Benchmark for SbCl3F6 (Cmce)

Volume
- experiment: 18.11 Å³/atom (130 K, diffraction)
- calculated, r2SCAN+rVV10: 17.35 Å³/atom